DFT results

When Cd3Hg2S4Se(11-20) (R3m) (8.5 Å film) is calculated with PBEsol+D3, the calculated minimum direct band gap is 1.350 eV.

We ran r²SCAN on a nanosheet of ZrSnS4 (P2/m) (4 layers) and found that its E_vac − E_VBM is 6.76 eV.

We ran Stillinger-Weber (force field) on CdHgSeTe (P3m1) and found that its lowest zone-center optical phonon frequency (negative if imaginary) is 50.71 cm^-1.

We ran MACE-MPA-0 (machine-learned potential) on the point defect H_i[0] in face-centered cubic palladium (27-atom cell, from the pure elements) and found that its formation energy E_f is -0.26 eV.

When the point defect Bi_Sn (next to 4 S and 2 Se) in ordered SnS1.25Se0.75 (Cm) (12.5% Bi) is calculated with GGA-PBEsol, the a is 12.71 Å, the cell length b is 7.550 Å, the unit cell dimension c is 7.468 Å, the average bond length at the dopant site (6 nearest neighbors) is 2.764 Å and the relative change in mean atomic volume is 1.665 %.

When ordered Ta0.5Nb0.5As (Imm2) is calculated with PET-MAD-S 1.6 (machine-learned potential), the bulk elastic modulus is 155 GPa.

We ran MACE-MPA-0 (machine-learned potential) on the point defect Mg_i[0] in ordered MgS0.5Se0.5 (I-4m2) (32-atom cell, from the pure elements) and found that its formation energy E_f is 1.78 eV.

When GaAl3PSb3 (Cm) is calculated with PET-MAD-S 1.6 (machine-learned potential), the lowest zone-center optical phonon frequency (negative if imaginary) is 51.28 cm^-1.

We ran vdW-DF-C09 on SrNi2Ge2(100) (I4/mmm) (8.3 Å film) (remark: doubtful: it includes the strain energy of another functional's geometry) and found that its surface formation energy is 1.43 J/m2.

When the point defect Va_Cl[0] in vacancy-ordered double perovskite cesium hexachlorostannate(IV) (36-atom cell) is calculated with AM05, the largest local magnetic moment (spin contribution) is 0.355 Bohr magnetons.

When Bi substituting for Si in Ni2SiO4 (Fd-3m) (1 in 4) is calculated with vdW-DF-cx (remark: doubtful: the moment doesn't fit the electron count, so bands are partly filled on this k-mesh), the total spin magnetic moment of the cell is 15.48 Bohr magnetons and the largest local magnetic moment (spin contribution) is 1.516 Bohr magnetons.

We ran GGA-PBE on B2 TiRu (Pm-3m) and found that its density of states within about 0.2 eV of the Fermi energy is 0.258 states/eV per atom and its avg. Fermi velocity vF is 7.031 10⁵ m/s.

When WMoGeSi3 (Amm2) is calculated with GGA-PBE (remark: doubtful: it includes the strain energy of another functional's geometry), the ΔEf is -0.30 eV per atom.

When MnCu2(0001) (P-3m1) (18.7 Å film) is calculated with r²SCAN (remark: doubtful: it includes the strain energy of another functional's geometry), the surface formation energy is 1.77 J/m2.

We ran GGA-PBEsol on the point defect Cr_Sn in kesterite-type copper zinc tin sulphide (1 in 4) and found that its a is 5.341 Å, its unit cell dimension c is 10.64 Å, its average bond length at the dopant site (4 nearest neighbors) is 2.224 Å and its relative change in mean atomic volume is -2.426 %.

We ran HSE06 on MgNiO2 (R-3m) and found that its calculated maximum bandgap in the neighbourhood of the Fermi energy is 4.591 eV, its calculated highest occupied to lowest unoccupied eigenvalue gap is 4.591 eV and its largest local magnetic moment (spin contribution) is 1.704 Bohr magnetons.

We ran PET-OMat-S+D3(BJ) (machine-learned potential) on InSbY3Al3N8 (Pm) and found that its bulk elastic modulus is 105 GPa.

We ran PBE+D3(BJ) on a nanosheet of Bi2OS2 (P4/nmm) (1 layer) and found that its ⟨dNN⟩ is 2.501 Å, its z_max − z_min of the atomic positions is 11.03 Å and its a is 3.940 Å.

When Hf2ZrTi2N5 (C2/m) is calculated with PET-OMAD-S (machine-learned potential), the cell volume per atom is 10.7 Å^3/atom.

We ran GGA-PBE on the point defect O_C in Ge7C (P-43m) (1 in 4) and found that its ΔE_sub is -2.29 eV.

We ran r²SCAN on Ga3AsP2O12 (C2) and found that its ΔEf is -2.12 eV per atom.

When the point defect Va_Zr[0] in D022 zirconium trialuminide (I4/mmm) (36-atom cell) is calculated with GGA-PBE, the density of states within about 0.4 eV of the Fermi energy is 0.380 states/eV per atom.

We ran r²SCAN on CsRbTi4C2P2 (I4mm) and found that its cell volume per atom is 24.0 Å^3/atom.

Experiment gives HfSiO4 (I41/amd) a volume of 10.73 Å³/atom (diffraction). When hafnium(IV) silicate (HfSiO4) (Cmmm) is calculated with MACE-MPA-0+D3(BJ) (machine-learned potential), the cell volume per atom is 10.0 Å^3/atom.